{"formula": "cubic SrZrO3", "sg": "Pm-3m", "xc": "DFT (r2SCAN)", "mean atomic volume [Å³/atom]": 14.3, "expt.": "SrZrO3 (Pnma): volume 13.79 Å³/atom (diffraction)"}
{"formula": "sodium gold chloride (NaAuCl4)", "sg": "P21/c", "xc": "DFT (PBEsol)", "mean atomic volume [Å³/atom]": 25.3, "expt.": "volume 26.29 Å³/atom (diffraction)"}
{"formula": "C34H22S4", "sg": "C2/m", "case": "P = 0.5 GPa", "xc": "CHGNet 0.3.0+D3(BJ) (machine-learned potential)", "remark": "doubtful: it relaxed to a cell whose proportions differ from the given one's by over 8%", "mean atomic volume [Å³/atom]": 10.0, "expt.": "C34H22S4 (C2/m) at ambient pressure: volume 11.16 Å³/atom (150 K, diffraction)"}
{"formula": "Fe6PtNi intermetallic", "sg": "P4/mmm", "case": "P4/mmm-type order, 67% pairs of dissimilar atoms", "xc": "PET-OMat-S (machine-learned potential)", "mean atomic volume [Å³/atom]": 12.3}